Calculated properties

In experiments on Mo3S4 (R-3), the band gap is 0 eV (Mo6PbS8 type, a metal, no gap). Calculations on Chevrel-phase Mo₃S₄ with DFT (r2SCAN) yield a calculated widest gap near the Fermi level of 0.488 eV and a calculated gap between filled and empty levels of 0.000 eV.
Calculations on Ge incorporated on the Ga sublattice (Ge_Ga) in MgGa₂SnAs₄ (space group I4̄2m) (1 in every 8 substituted) with hybrid DFT (HSE06) yield a calculated widest gap near the Fermi level of 0.712 eV and a calculated gap between filled and empty levels of 0.000 eV.
With optB88-vdW, we obtain for S incorporated on the O sublattice (S_O) (site 3 of 3) in CaLa₂ZrO₆ (space group P2₁/c) (1 in every 24 substituted) a calculated widest gap near the Fermi level of 3.982 eV and a calculated gap between filled and empty levels of 3.982 eV.
With hybrid DFT (HSE06), we obtain for neutral antisite Li on the Ru sublattice (Li_Ru) in LiSc₂RuO₆ (space group P2₁/c) (40 atoms/cell) (remark: not the ground state) a calculated widest gap near the Fermi level of 0.553 eV, a calculated gap between filled and empty levels of 0.553 eV, a net spin moment of the cell of 5 μB and a largest spin moment on one atom of 1.243 μB.
With DFT (PBEsol), we obtain for a neutral Ba interstitial (Baᵢ) in Ba₂RuN₂ (space group I4/mmm) (25 atoms/cell) a calculated widest gap near the Fermi level of 0.277 eV and a calculated gap between filled and empty levels of 0.000 eV.
With GW (G0W0@r²SCAN), we obtain for ZnInAlO₄ (space group Cmcm) a calculated widest gap near the Fermi level of 3.594 eV and a calculated gap between filled and empty levels of 3.594 eV.
With hybrid DFT (HSE06), we obtain for ordered Sc₀.₂In₀.₈N (space group Cm) a calculated widest gap near the Fermi level of 1.447 eV and a calculated gap between filled and empty levels of 1.447 eV.
In the lab, Pb5Ge3O11 (P3) shows a band gap of 3.2 eV (single crystal, approximate). With hybrid DFT (HSE06), we obtain for Pb5Ge3O11 (space group P3) a calculated widest gap near the Fermi level of 3.549 eV and a calculated gap between filled and empty levels of 3.549 eV.
With hybrid DFT (HSE06), we obtain for a neutral In vacancy in InAl3As2Sb2 (space group Cmm2) (32-atom cell) a calculated widest gap near the Fermi level of 0.355 eV and a calculated gap between filled and empty levels of 0.000 eV.
As measured, undoped TaIrGe (cubic half-Heusler (LiAlSi-type), F-43m) has a band gap of 1.64 eV (ceramic, 300 K, UV-vis diffuse reflectance). With DFT (r2SCAN), we obtain for Co incorporated on the Ir sublattice (Co_Ir) in half-Heusler TaIrGe (1 in every 8 substituted) a calculated widest gap near the Fermi level of 1.203 eV and a calculated gap between filled and empty levels of 1.203 eV.
Experimentally, undoped ZnTiO3 (R-3) has a band gap of 3.06 eV. Calculations on the neutral Zn vacancy (V_Zn) in zinc metatitanate (ZnTiO₃) (space group P1̄) (30 atoms/cell) with hybrid DFT (HSE06) yield a calculated widest gap near the Fermi level of 2.353 eV, a calculated gap between filled and empty levels of 2.259 eV, a net spin moment of the cell of 2 μB and a largest spin moment on one atom of 0.806 μB.
In experiments on undoped AgAlS2 (I-42d), the band gap is 3.13 eV (single crystal, room-temperature gap). With HISS, we obtain for Zr incorporated on the Ag sublattice (Zr_Ag) in silver aluminium sulfide (AgAlS₂) (space group P3m1) (1 in every 9 substituted) a calculated widest gap near the Fermi level of 1.844 eV, a calculated gap between filled and empty levels of 0.836 eV, a net spin moment of the cell of 3 μB and a largest spin moment on one atom of 1.150 μB.
Calculations on Al incorporated on the Pt sublattice (Al_Pt) (next to 6 S) in a sheet of Pt₃SeS₅ (1 in every 9 substituted) with DFT (PBEsol) yield a calculated widest gap near the Fermi level of 1.578 eV and a calculated gap between filled and empty levels of 0.000 eV.
With hybrid DFT (HSE06), we obtain for barium pyrovanadate (Ba₂V₂O₇) (space group P1̄) a calculated widest gap near the Fermi level of 4.566 eV and a calculated gap between filled and empty levels of 4.566 eV.
Calculations on CsBeBr3 (space group R3m) with hybrid DFT (HSE06) (remark: doubtful: it relaxed to a cell whose proportions differ from the given one's by over 8%) yield a calculated widest gap near the Fermi level of 5.503 eV and a calculated gap between filled and empty levels of 5.503 eV.
When undoped CaO (Fm-3m) is measured, the band gap is 7.0 eV. Calculations on Ru incorporated on the Ca sublattice (Ru_Ca) in quicklime (CaO) (1 in every 16 substituted) with DFT (r2SCAN) yield a calculated widest gap near the Fermi level of 2.142 eV and a calculated gap between filled and empty levels of 2.142 eV.
Experimentally, undoped HfSiO4 (amorphous) has a band gap of 6.0 eV. Calculations on Br incorporated on the O sublattice (Br_O) in zircon-type hafnium orthosilicate (1 in every 24 substituted) with hybrid DFT (HSE06) yield a calculated widest gap near the Fermi level of 2.854 eV, a calculated gap between filled and empty levels of 2.428 eV, a net spin moment of the cell of 1 μB and a largest spin moment on one atom of 0.247 μB.
With hybrid DFT (HSE06), we obtain for Se incorporated on the S sublattice (Se_S) (site 2 of 2) in ScIn₃S₆ (space group R3) (1 in every 18 substituted) a calculated widest gap near the Fermi level of 2.220 eV and a calculated gap between filled and empty levels of 2.220 eV.
With HISS, we obtain for CaZrF6 (space group Cmme) a calculated widest gap near the Fermi level of 9.773 eV and a calculated gap between filled and empty levels of 9.773 eV.
With DFT (r2SCAN), we obtain for Sr₈AuAs₅ (space group I4̄) a calculated widest gap near the Fermi level of 1.190 eV and a calculated gap between filled and empty levels of 1.190 eV.
With DD-RSH-CAM, we obtain for Zn₂SiO₅ (space group Cm) a calculated widest gap near the Fermi level of 7.000 eV and a calculated gap between filled and empty levels of 7.000 eV.
With B3PW91, we obtain for O1-nickel dioxide a calculated widest gap near the Fermi level of 2.803 eV and a calculated gap between filled and empty levels of 2.803 eV.
With DFT (r2SCAN), we obtain for the neutral Ga vacancy (V_Ga) (site 3 of 6) in InGa₆P₃As₄ (space group P1) (28 atoms/cell) a calculated widest gap near the Fermi level of 1.082 eV and a calculated gap between filled and empty levels of 0.000 eV.
With HSE06+D3(BJ), we obtain for the neutral Ti vacancy (V_Ti) (site 1 of 2) in ordered Hf₀.₂Ti₀.₈S₂ (space group P3̄m1) (45 atoms/cell) a calculated widest gap near the Fermi level of 0.824 eV and a calculated gap between filled and empty levels of 0.824 eV.
As measured, undoped CuAlSe2 (I-42d) has a band gap of 2.67 eV (295 K). Calculations on Te substituting for Al in chalcopyrite CuAlSe2 (space group I-42d) (10% Te) with hybrid DFT (HSE06) (remark: doubtful) yield a calculated widest gap near the Fermi level of 0.909 eV.
With hybrid DFT (HSE06), we obtain for Si3Ge2Sn (space group I-4m2) a calculated widest gap near the Fermi level of 0.698 eV and a calculated gap between filled and empty levels of 0.698 eV.
With PBEsol+D3, we obtain for neutral antisite Ga on the P sublattice (Ga_P) in Ga₃AlPAs₃ (space group P3m1) (32 atoms/cell) a calculated widest gap near the Fermi level of 0.296 eV and a calculated gap between filled and empty levels of 0.000 eV.
With hybrid DFT (HSE06), we obtain for neutral antisite Pt on the Se sublattice (Pt_Se) (next to 3 Pt) in SnPt₂S₂Se₄ (space group C2/m) (27 atoms/cell) a calculated widest gap near the Fermi level of 1.074 eV and a calculated gap between filled and empty levels of 1.074 eV.
With DD-RSH-CAM, we obtain for In incorporated on the Ga sublattice (In_Ga) (site 3 of 7) in Ga₇AlTe₂Se₆ (space group P3m1) (1 in every 28 substituted) a calculated widest gap near the Fermi level of 1.708 eV and a calculated gap between filled and empty levels of 1.708 eV.
Calculations on Nb substituting for Ti (site 2 of 3) in HfTi3O8 (space group Cm) (1 in 9) with SCAN+rVV10 yield a calculated widest gap near the Fermi level of 2.832 eV and a calculated gap between filled and empty levels of 0.000 eV.
Calculations on the neutral Ru vacancy (V_Ru) in Mg₂RuH₆ (space group Fm3̄m) (72 atoms/cell) with hybrid DFT (HSE06) yield a calculated widest gap near the Fermi level of 1.306 eV, a calculated gap between filled and empty levels of 1.238 eV, a net spin moment of the cell of 2 μB and a largest spin moment on one atom of 0.234 μB.
Calculations on Cd₅HgTe₆ (space group R3) with PBE0 yield a calculated widest gap near the Fermi level of 1.839 eV and a calculated gap between filled and empty levels of 1.839 eV.